Simulation summary

Within PET-OMAD-S (machine-learned potential), VGe$_{2}$Sb (R3m) (remark: without LO-TO splitting) is found to have a maximum zone-center phonon frequency (no LO-TO splitting) of 260 cm⁻¹. Within optB88-vdW, WSnS$_{2}$Se$_{2}$ (P3m1) (remark: without LO-TO splitting) is found to have a maximum zone-center phonon frequency (no LO-TO splitting) of 332 cm⁻¹. ZrSe$_{2}$ (Fm$\bar{3}$m) was studied in rev-vdW-DF2 (remark: without LO-TO splitting), where its maximum zone-center phonon frequency (no LO-TO splitting) equals 156 cm⁻¹. BN (Fmm2) (+0.75% (010) biaxial strain) was studied in LDA (remark: without LO-TO splitting), where its maximum zone-center phonon frequency (no LO-TO splitting) equals 1353 cm⁻¹. Experimentally, unstrained BN (hexagonal, AA' stacking, P63/mmc) has a highest zone-centre phonon of 1367 cm⁻¹ (infrared spectroscopy).